DFT results

Crystal, Functional, Mean atomic volume [Å³/atom], experiment
rutile-type iridium oxide, DFT (PBEsol), 11, volume 10.68 Å³/atom (diffraction)